First-principles data

formula; space group; system; functional; remark; result; experiment
TaIrSn; F-43m; -; HSE; -; theoretical smallest valence-to-conduction band gap at the same k-point 2.333 eV; smallest direct gap = 2.4 eV (powder, diffuse reflectance)
cesium triiodide; R-3m; -; LDA; -; theoretical energy band gap 1.3 eV; CsI3 (Pnma): band gap = 1.79 eV (single crystal)
Be₅Se₂Te₃; I-4m2; external pressure of 6 GPa; sX-LDA; -; atomic volume 18 Å³ per atom; -
Sr6S5Se; C2/m; +2.25% biaxial strain in the (001) plane, other dimensions held; MACE-MPA-0 (machine-learned potential); without LO-TO splitting; top zone-centre optical mode 206 1/cm; -
V₂AlZn₅; C222; -; HSE; -; frequency of the lowest Γ-point optical mode (negative values denote imaginary frequencies) 73.52 1/cm; -
MgGa; Cmcm; -; HSE; -; "DOS within ~0.2 eV of EF 0.292 states/eV per atom; avg. Fermi velocity vF 10.90 10⁵ m/s"; -
ScZrPd₄Ga₂; P-6m2; -; MACE-MPA-0 (machine-learned potential); -; formation enthalpy -0.8 eV per atom; -
CuGaSeTe; I2₁2₁2₁; -; HSE; -; theoretical energy band gap 1.2 eV; CuGaSeTe (I-42d): band gap = 1.4 eV (film, optical transmittance and reflectance)